Simulation summary

[PBEsol] Cs2TiCl3Br3 [R3m, #160], under 1.5 GPa: lattice constant a = 7.164 Å, lattice constant c = 17.44 Å, density = 4.240 g/cm³, mean distance to the nearest neighbour = 2.659 Å, shortest distance from Br to its first shell of neighbours = 2.507 Å, longest distance from Br to its first shell of neighbours = 2.507 Å
[PBEsol] tantalum oxide Ta2O5 [Pmmn, #59], -1.5% uniaxial deformation along [001]: lattice constant a = 3.853 Å, lattice constant b = 13.02 Å, lattice constant c = 3.809 Å, density = 7.680 g/cm³, mean distance to the nearest neighbour = 1.929 Å, shortest distance from Ta to its first shell of neighbours = 1.905 Å; vs experiment: unstrained Ta2O5 (phase not stated): density 8.2 g/cm³ (given as specific gravity)
[r2SCAN] lanthanum palladium boride LaPd3B [Pm-3m, #221], under 4 GPa: lattice constant a = 4.352 Å, density = 9.447 g/cm³, mean distance to the nearest neighbour = 2.356 Å, shortest distance from Pd to its first shell of neighbours = 2.176 Å, longest distance from Pd to its first shell of neighbours = 2.176 Å, change in volume = -2.714 %; vs experiment: LaPd3B (Pm-3m) at ambient pressure: a = 4.229 Å (diffraction)
[r2SCAN] zirconium vanadium carbide ZrV4C3 [P63/mmc, #194], under 5 GPa: lattice constant a = 2.919 Å, lattice constant c = 23.94 Å, density = 6.223 g/cm³, mean distance to the nearest neighbour = 2.137 Å, mean distance from the Zr site to its 12 nearest neighbours = 2.966 Å
[rev-vdW-DF2] Mg3GeO4 [Cm, #8], +3% biaxial strain parallel to (010): lattice constant a = 4.412 Å, lattice constant b = 4.169 Å, lattice constant c = 10.09 Å, density = 3.821 g/cm³, mean distance to the nearest neighbour = 2.022 Å, shortest distance from Ge to its first shell of neighbours = 1.902 Å
[LDA] Na2H2OS [Pm, #6]: lattice constant a = 3.474 Å, lattice constant b = 3.788 Å, lattice constant c = 5.977 Å, density = 2.054 g/cm³, mean distance to the nearest neighbour = 1.544 Å, β of the conventional cell = 99.16 °
[PBE+U] inverse spinel FeGa2O4 [Imma, #74]: lattice constant a = 5.878 Å, lattice constant b = 6.078 Å, lattice constant c = 8.521 Å
[PBE+U] calcium cobalt aluminum oxide Ca2CoAl3O8 [P21, #4]: lattice constant a = 5.159 Å, lattice constant b = 8.803 Å, lattice constant c = 8.311 Å, β of the conventional cell = 95.50 °